Calculated properties

formula & space group & case & method & remark & result & experiment \\
\hline
Cu₆CoPt & P4/mmm, No. 123 & ε_biax = +2.4% in the (001) plane, all other strains zero & DFT (LDA) & - & magnetic moment 0.2 μB/atom & - \\
In₂La₂ZnMg & Cmme, No. 67 & - & PET-OMat-S (machine-learned potential) & - & bulk modulus 43 GPa & - \\
Cu2ZnO4 & I41/a & - & DFT (r2SCAN) & - & lattice constant a 5.348 Å; lattice constant c 9.500 Å; density 6.270 g/cm³; mean distance to the nearest neighbour 1.872 Å; shortest distance from Cu to its first shell of neighbours 1.828 Å; longest distance from Cu to its first shell of neighbours 1.841 Å & - \\
GaRu₃C & Pm-3m, No. 221 & - & r2SCAN+rVV10 & - & formation energy 0.1 eV/atom & - \\
SbCl5 & P21/c & at 4 GPa & PET-MAD-S 1.6+D3(BJ) (machine-learned potential) & - & volume 23 Å³/atom & SbCl5 (P21/c) at ambient pressure: volume 27.27 Å³/atom (diffraction) \\
AlIn₃N₂P₂ & Pmm2, No. 25 & - & hybrid DFT (HSE06) & - & density of states within about 0.2 eV of the Fermi level 0.039 states/eV per atom & - \\
C4O6 & P21/c & - & MGGAC & doubtful & hole mass (harmonic mean over directions) 5.116 m_e & - \\
NbMnAl & P63/mmc & spins alternating (0001) planes & MS0 & - & calculated band gap 0.0 eV & - \\
In₄Al₄Cr₃ & Cm, No. 8 & - & optB88-vdW & not the ground state; doubtful: it includes the strain energy of another functional's geometry & formation energy 0.3 eV/atom & - \\
Mn₂Ag₂ZnO₆ & R-3, No. 148 & - & MVS & - & magnetic moment 0.5 μB/atom & - \\
Pb₂SrSe₃ & Immm, No. 71 & - & hybrid DFT (HSE06) & - & density 6.836 g/cm³; mean distance to the nearest neighbour 3.098 Å; lattice constant a 4.392 Å; lattice constant b 6.196 Å; lattice constant c 13.19 Å; mean distance from the Pb site to its 6 nearest neighbours 3.101 Å & - \\
ZnHg₄Se₄Te & Imm2, No. 44 & ε_biax = +2% in the (001) plane, all other strains zero & Stillinger-Weber (force field) & - & energy relative to the unstrained cell 7.661 meV/atom; mean in-plane stress, positive in tension 2.117 GPa & - \\
MnFe₂ & Cmcm, No. 63 & - & MEAM (force field) & without LO-TO splitting & highest zone-center phonon 217 cm-1 & - \\
Pt₂MoCrTi₄ & P4/mmm, No. 123 & - & PET-OMat-S (machine-learned potential) & - & formation energy -0.6 eV/atom & - \\
Al₂Ag₃Y & Cmmm, No. 65 & - & BEEF-vdW & - & density of states within about 0.2 eV of the Fermi level 0.420 states/eV per atom & - \\
MgGeO3 & P21/m & +1.5% uniaxial strain along [010] & DFT (r2SCAN) & - & electron effective mass 0.39 m_e & - \\